Compound & Symmetry & System & Method & Volume [Å³ per atom] & experimental value \\
\hline
NbCoCu$_4$ & No. 216 & biaxial ε$_∥$ = -1.5%, (001) plane & HSEsol & 11.8 & - \\
SrAu$_4$Bi$_4$ & No. 87 & - & r²SCAN & 27.6 & - \\
ZrMoSi & Pnma & - & GAM & 16.3 & - \\
YRhH$_6$ & No. 166 & - & PET-OMat-S (machine-learned potential) & 8.3 & - \\
TiSnS$_2$Se$_2$ & No. 164 & - & PET-OMat-S+D3(BJ) (machine-learned potential) & 22.0 & - \\
RhCuAl$_3$ & No. 107 & - & PBEsol & 13.7 & - \\
ZrHg$_2$Sb & No. 119 & - & HSE06 & 22.2 & - \\
Mg$_3$BN$_3$ & No. 123 & - & SevenNet-l3i5 (machine-learned potential) & 10.9 & Mg3BN3 (P63/mmc): volume 12.46 Å³/atom (diffraction) \\
Ti$_3$Ta$_7$ & No. 12 & - & PBEsol & 17.2 & - \\
Bi$_2$Te$_3$O$_{10}$ & No. 15 & biaxial ε$_∥$ = -0.75%, (001) plane & r²SCAN & 16.1 & - \\
TaMoRuCo$_4$Rh & No. 38 & +1.5% strain applied along the [100] axis & MACE-MPA-0 (machine-learned potential) & 12.9 & - \\
Cu$_2$TiSe$_2$Te & No. 44 & - & SevenNet-0 (machine-learned potential) & 24.0 & - \\
MgLaNi$_2$Sn$_2$ & No. 164 & - & MACE-MPA-0 (machine-learned potential) & 20.8 & - \\
La$_3$AsS$_3$ & No. 11 & +1.6% strain applied along the [001] axis & PBEsol & 28.2 & - \\
Sc$_4$P$_3$Bi & No. 221 & - & Hartree-Fock & 23.1 & - \\
ordered Sn$_{1.5}$Si$_{1.5}$N$_4$ & No. 5 & +1% strain applied along the [001] axis & PBEsol & 12.1 & - \\